Computed values

| crystal | symmetry | system | functional | remark | result | experiment |
|---|---|---|---|---|---|---|
| Ga | I-43d | +1.6% uniaxial strain along [111] | r2SCAN | - | volume 17.9 Å³ per atom | unstrained Ga (Cmcm): volume = 18.68 Å³/atom (257 K, diffraction) |
| InZnGaO$_4$ | #160 | in the GaCdInO$_4$ lattice | PBEsol | - | mean nearest-neighbor separation 2.050 Å; Zn-site bond length averaged over the 4 nearest neighbours 2.053 Å | - |
| GeSi$_2$O$_6$ | #21 | -1% equibiaxial strain in (100) | PET-OMat-S (machine-learned potential) | - | volume 14.7 Å³ per atom | - |
| Fe2Co2PtNi3 | Pmm2 | -2.4% uniaxial strain along [100] | PBE | - | lattice parameter a 3.542 Å; unit-cell parameter b 3.670 Å; length of lattice vector c 7.243 Å; volumetric mass density 10.59 g/cm3; mean nearest-neighbor separation 2.497 Å; minimum first-shell coordination distance d$_{min}$ of Pt 2.550 Å | - |
| Sn$_2$CuAu$_3$ | #71 | - | PBE | doubtful: it relaxed to a cell whose proportions differ from the given one's by over 8% | ΔH$_f$ -0.06 eV/atom | - |
| SnGeSi2O8 | Cmm2 | - | HSE06@PBE | - | calculated bandgap 3.98 eV | - |
| indium mononitride (InN) | - | -1.5% equibiaxial strain in (11-20) | GFN1-xTB (tight binding) | - | volume 17.1 Å³ per atom | unstrained InN (P63mc): volume = 15.39 Å³/atom (diffraction) |
| Co$_2$CuGe$_2$ | #51 | +1.6% equibiaxial strain in (100) | PBE | - | calculated bandgap 0.00 eV | - |
| L10 PdAu | - | - | EAM (force field) | - | elastic tensor component C$_{44}$ 56.09 GPa; Poisson's ratio ν$_H$ in the Hill approximation 0.401; longitudinal acoustic velocity (polycrystalline average) 3.782 km s⁻¹; shear sound speed (polycrystalline) 1.540 km s⁻¹; elastic Debye temperature θ$_D$ 206.7 K | - |
| LuYLa$_2$O$_6$ | #6 | - | MACE-MPA-0 (machine-learned potential) | - | ΔH$_f$ -3.61 eV/atom | - |
| GeOS | #129 | - | PBE+D3(BJ) | - | volumetric mass density 4.941 g/cm3; mean nearest-neighbor separation 2.264 Å; lattice parameter a 3.346 Å; length of lattice vector c 7.247 Å; Ge-site bond length averaged over the 4 nearest neighbours 2.026 Å | - |
| galena (lead monosulfide) | #225 | - | r2SCAN+rVV10 | - | Hill shear modulus 33.05 GPa; Young's modulus (Voigt–Reuss–Hill average) 83.90 GPa; elastic tensor component C$_{11}$ 148.1 GPa; elastic tensor component C$_{12}$ 16.84 GPa; elastic tensor component C$_{44}$ 20.07 GPa; Poisson's ratio ν$_H$ in the Hill approximation 0.269 | shear modulus = 32.6 GPa (galena), Young's modulus = 70.2 GPa (300 K, ultrasonic pulse-echo), C11 = 127 GPa (rock salt, 300 K), C12 = 29.8 GPa (cubic), C44 = 25 GPa (galena, single crystal, 298 K), Poisson's ratio = 0.27 (295 K, Voigt-Reuss-Hill average of measured elastic constants) |
| SnInAg$_6$ | #123 | - | LDA | - | ΔH$_f$ -0.04 eV/atom | - |
| AlB$_7$As$_8$ | #25 | - | r2SCAN+D3(BJ) | - | volume 19.4 Å³ per atom | - |
| Pb$_2$P$_2$S$_7$ | #5 | +1% [001] uniaxial strain | PBEsol | - | lattice parameter a 11.73 Å; unit-cell parameter b 6.102 Å; length of lattice vector c 7.677 Å; volumetric mass density 4.430 g/cm3; mean nearest-neighbor separation 2.185 Å; minimum first-shell coordination distance d$_{min}$ of P 1.995 Å | - |
| W2Se3Te | Pmn21 | - | PBE+D3(BJ) | - | ΔH$_f$ -0.42 eV/atom | - |
| Mn$_4$LaRbAs$_4$ | #12 | applied [010]–[001] shear of +6.75% | WC | - | maximum site-projected spin moment 3.399 μ_B | - |
| Al$_3$RhIr$_2$ | #123 | - | PET-OMat-S (machine-learned potential) | - | bulk modulus B 214 GPa | - |
| TiCoCuO$_4$ | #74 | -1.5% equibiaxial strain in (001) | PET-OMAD-S (machine-learned potential) | - | volume 9.7 Å³ per atom | - |
| wurtzite BeTe | P63mc | - | PBEsol | - | lattice parameter a 3.948 Å; length of lattice vector c 6.520 Å; volumetric mass density 5.157 g/cm3; mean nearest-neighbor separation 2.424 Å; minimum first-shell coordination distance d$_{min}$ of Be 2.424 Å; maximum distance from Be to its first-shell neighbors 2.435 Å | BeTe (F-43m): density = 5.09 g/cm³ |
| InPdLi$_2$ | #216 | +2% [111] uniaxial strain | PBE | - | lattice parameter a 6.431 Å; volumetric mass density 5.875 g/cm3; mean nearest-neighbor separation 2.765 Å; minimum first-shell coordination distance d$_{min}$ of Pd 2.761 Å; maximum distance from Pd to its first-shell neighbors 2.853 Å; average transverse strain -0.484 % | - |
| SnSb2Se2Te2 | - | sheet, +1.6% uniaxial strain along a shortest lattice vector | rSCAN | doubtful | ionization energy 4.73 eV | - |
| Ge$_7$C | #156 | - | PET-OMat-S (machine-learned potential) | - | bulk modulus B 66 GPa | - |
| Mg$_4$As$_2$O$_9$ | #165 | - | PBEsol | - | calculated bandgap 2.99 eV | - |
| Sn$_3$S$_4$Se$_2$ | #164 | +1.5% equibiaxial strain in (0001) | MACE-MPA-0+D3(BJ) (machine-learned potential) | - | energy difference ΔE with respect to the unstrained lattice 4.782 meV atom⁻¹; mean in-plane stress σ$_∥$ (positive = tensile) 2.080 GPa | - |
| FeGaO$_3$ | #148 | - | PBEsol | - | lattice parameter a 5.030 Å; length of lattice vector c 13.54 Å; volumetric mass density 5.828 g/cm3; mean nearest-neighbor separation 1.933 Å; minimum first-shell coordination distance d$_{min}$ of Ga 1.937 Å; maximum distance from Ga to its first-shell neighbors 2.066 Å | FeGaO3 (phase not stated): density = 5.53 g/cm³ (Ga(2-x)Fe(x)O3 with x about 1, orthorhombic) |
| InAgPCl | #156 | under biaxial strain of +4.5% in the (10-10) plane, other dimensions fixed | PBE | without LO-TO splitting | highest-frequency Γ mode without LO–TO splitting 306 cm-1 | - |
| GaTlCs$_2$Cl$_3$F$_3$ | #160 | - | PBE | - | lattice parameter a 7.182 Å; length of lattice vector c 17.82 Å; volumetric mass density 4.400 g/cm3; mean nearest-neighbor separation 2.611 Å | - |
| L12 Mg3In | Pm-3m | - | SCAN | - | calculated bandgap 0.00 eV | band gap = 0 eV (AuCu3 type, a metal, no gap) |
| pyrochlore lanthanum dititanate | - | - | PBE | - | volume 13.2 Å³ per atom | La2Ti2O7 (P21): volume = 12.65 Å³/atom (diffraction) |
| ordered ZnS$_{0.5}$Se$_{0.5}$ | #156 | - | rSCAN | doubtful: it includes the strain energy of another functional's geometry | ΔH$_f$ -0.91 eV/atom | - |
| Ti$_7$CN$_6$ | #166 | -2.4% [1-100] uniaxial strain | r2SCAN | - | lattice parameter a 2.952 Å; length of lattice vector c 51.80 Å; volumetric mass density 5.414 g/cm3; mean nearest-neighbor separation 2.093 Å; minimum first-shell coordination distance d$_{min}$ of C 2.098 Å; maximum distance from C to its first-shell neighbors 2.119 Å | - |